Compound, Space group, System, Method, Cell volume per atom [Å3/atom], observed
trigonal LaZrBiO6, #149, -, DFT-PBEsol, 15, -
hexagonal delafossite ScCuO2, -, at 5 GPa, mBEEF, 13, "ScCuO2 (P63/mmc) at ambient pressure: volume = 12.77 Å³/atom (100 K, diffraction)"